Calculated properties

According to DFT-PBEsol, TaTi2S2Se4 [#8] has an electronic density of states near the Fermi level (within about 0.2 eV) of 0.442 states/eV per atom.
According to DFT-PBEsol, FeRhPdMn [#119] has an electronic density of states near the Fermi level (within about 0.2 eV) of 0.748 states/eV per atom, an average electron speed at the Fermi level of 3.091 10⁵ m/s, a near-EF spin polarization of 34.82 % and a maximum local spin moment of 3.309 μ_B.
According to r²SCAN+rVV10, molybdenum trioxide-II (+3% shear deformation between [100] and [010]) has a computed band-gap energy of 2.24 eV. In the lab, unstrained MoO3 (orthorhombic layered, Pnma) shows a band gap of 3.0 eV.
According to optB86b-vdW, TaMo2Pt2Al4 [C222] (at 4 GPa) has an electronic density of states near the Fermi level (within about 0.2 eV) of 0.780 states/eV per atom.